DFT results

| Crystal | Space group | measured | Theory | Remark | Result |
|---|---|---|---|---|---|
| CdP4 | P21/c | a = 5.27, b = 5.19, c = 7.66 Å (X-ray diffraction, on the paper's own axes) | rVV10 | - | a 5.332 Å; b-axis length 5.232 Å; c lattice constant 7.770 Å; unit cell parameter beta 99.77 ° |
| helvite (Be3Mn4Si3O12S) | - | - | PBE0 | - | Mn spin moment 4.11 μB |
| rock-salt VN | - | VN (Fm-3m): C12 135 GPa (film, line-focus acoustic microscopy), C44 133 GPa (film, line-focus acoustic microscopy); VN (cubic, Fm-3m): C11 537 GPa (epitaxial single-crystal film on MgO(001), 2.6 um thick, SAW velocity directional variation) | PBE+U | in the listed cell's axes, as a mean over any domains of the calculated I4/mmm structure | elastic tensor component C11 458 GPa; elastic tensor component C12 107 GPa; elastic tensor component C13 107 GPa; elastic tensor component C33 458 GPa; elastic tensor component C44 134 GPa; elastic tensor component C66 134 GPa |
| K2Ce(PO4)2 | I41/amd | - | DFT (PBEsol) | - | ΔHf -2.63 eV/atom |